DFT results

crystal & space group & case & method & remark & result & experimental value \\
\hline
PdNi$_3$GeSi$_3$ & R3 & V$_\text{Ni}$[0] defect, 32-atom cell, μ$_i$ = μ$_i$(pure element) & MACE-MPA-0 (machine-learned potential) & - & ΔE$_f$ 0.98 eV & - \\
Ba$_2$FeWO$_6$ double perovskite & Fm$\bar{3}$m & - & optB86b-vdW & - & electronic density of states near the Fermi level (within about 0.4 eV) 0.280 states/eV per atom; near-E$_F$ spin polarization -99.84 %; max. atomic spin moment m$_s$ 3.644 μ_B & Ba2FeWO6 (I4/m): ordered moment = 3.49 μB (for Fe, 10 K, neutron powder diffraction) \\
stannite-type Cu$_2$ZnSnS$_4$ & - & - & PBEsol & - & density 4.693 g/cc; ⟨d$_{NN}$⟩ 2.301 angstrom; unit cell dimension a 5.374 angstrom; c-axis lattice parameter 10.77 angstrom; average distance between Cu and its 4 nearest neighbours 2.272 angstrom & density = 4.567 g/cm³ (kesterite, powder, X-ray density, X-ray diffraction), a = 5.427, c = 10.848 Å (kesterite, powder, X-ray diffraction) \\
GeSbTe$_3$ & - & Pb$_\text{Sb}$ defect in a sheet, 1-in-8 replacement & r2SCAN+SOC & - & electronic density of states near the Fermi level (within about 0.4 eV) 0.500 states/eV per atom & - \\
(0001) Mg$_4$IrCu$_2$ surface & R$\bar{3}$m & film thickness 7.0 Å & PBEsol & - & electronic density of states near the Fermi level (within about 0.2 eV) 0.632 states/eV per atom & - \\
Pd$_5$Te & C2/m & - & PBEsol & - & bulk modulus B$_0$ 178 GPa & - \\
(0 0 1) NaSO$_4$ surface & P$\bar{1}$ & film thickness 11.5 Å & r2SCAN+D3(BJ) & - & γ$_{surf}$ 0.37 J/m² & - \\
NbMo$_2$Se$_4$Te$_2$ & - & Bi$_\text{Mo}$ defect (next to 6 Se) in a sheet, 1-in-6 replacement & LDA & - & work function 5.43 eV & - \\
Sr$_3$Sc$_2$Cu$_2$O$_5$Se$_2$ & I4/mmm & V$_\text{Sc}$[0] defect, 28-atom cell, μ$_i$ = μ$_i$(pure element) & r2SCAN & - & ΔE$_f$ 12.31 eV & - \\
MgZrSb & I4/mmm & (001) surface, 22.1 Å film & HSE06 & doubtful & work function 3.51 eV & - \\
(1 1 0) orthorhombic PtGe surface & - & film thickness 7.8 Å & HSE06 & - & electronic density of states near the Fermi level (within about 0.2 eV) 0.305 states/eV per atom & - \\
(0 1 0) NbPd$_2$ surface & Immm & film thickness 5.9 Å & HSE03 & - & work function 4.13 eV & - \\
Ti8PdSi2Sb4 & C2 & neutral Pd-on-Sb antisite, 30-atom cell & HSE12s & - & electronic density of states near the Fermi level (within about 0.4 eV) 0.683 states/eV per atom & - \\
CaPt$_3$PdB & P6/mmm & Pt$_\text{Pd}$[0] defect, 36-atom cell, μ$_i$ = μ$_i$(pure element) & PET-OMAD-S (machine-learned potential) & - & ΔE$_f$ 0.06 eV & - \\
Be$_2$Cd$_2$Zn$_3$S$_7$ & Cm & Zn$_\text{Be}$[0] defect (site 1 of 2), 42-atom cell, μ$_i$ = μ$_i$(pure element) & LDA & doubtful: it includes the strain energy of another functional's geometry & ΔE$_f$ 0.18 eV & - \\
(1 0 0) Ba$_2$Ag$_2$CoO$_2$Se$_2$ surface & I4/mmm & film thickness 4.0 Å & r2SCAN & - & γ$_{surf}$ 0.76 J/m² & - \\